Computed values

Formula  Symmetry  Case  expt.  Functional  Remark  Result
monoclinic Mg2HgIn2Ga  Pm, no. 6  -  -  PBEsol  -  mean bond length between the Ga site and its 12 nearest neighbours 3.163 Å
orthorhombic Sc4YN5  Immm, no. 71  -  -  PBEsol  -  bulk modulus 201 GPa
Ca2VTeO6  C2/m  -  -  PBE  -  theoretical density 4.657 g cm⁻³; ⟨dNN⟩ 2.057 Å; unit cell dimension a 9.604 Å; b lattice parameter 5.630 Å; length of lattice vector c 5.638 Å; β (conventional cell) 123.9 degrees
MoGeSi  I4mm  +1.5% biaxial strain in the (001) plane  -  LDA  -  cell volume per atom 14.2 Å³/atom
rhombohedral SnBiSbS4  R3m, no. 160  on the lattice of SnBiSbSe4  -  r2SCAN+SOC  -  calculated band-gap energy 0.00 eV
orthorhombic Ta3Ga  Cmmm, no. 65  -  -  r2SCAN  -  density of electronic states g(E) within roughly 0.2 eV on either side of the Fermi level 0.779 states/eV per atom; ⟨vF⟩ 4.483 10⁵ m/s
orthorhombic boron nitride (BN)  Fmm2, no. 42  -3% uniaxial strain along [010]  unstrained BN (F-43m): volume = 5.91 Å³/atom (diffraction)  rev-vdW-DF2  -  cell volume per atom 8.7 Å³/atom
orthorhombic ReMoO6  Cmmm, no. 65  +1.5% biaxial strain in the (100) plane, other dimensions held  -  PET-MAD-S 1.6 (machine-learned potential)  -  strain-induced change in total energy 9.223 meV/atom; half-trace of the in-plane stress tensor (compression negative) 6.524 GPa
monoclinic CaNiSi2O6  C2/c, no. 15  -2% uniaxial strain along [001]  -  PBE+U  -  magnetic moment per atom 0.20 μB per atom
rhombohedral ordered K0.5Li0.5NbO3  R32, no. 155  -  -  SevenNet-0 (machine-learned potential)  without LO-TO splitting  highest Γ-point phonon frequency 861 cm⁻¹
fluorite-type PtSn2  -  -  -  PBE  without LO-TO splitting  highest Γ-point phonon frequency 135 cm⁻¹
hexagonal ordered AlSe0.5S0.5  P-6m2, no. 187  -  -  PBE+D3(BJ)  without LO-TO splitting  highest Γ-point phonon frequency 484 cm⁻¹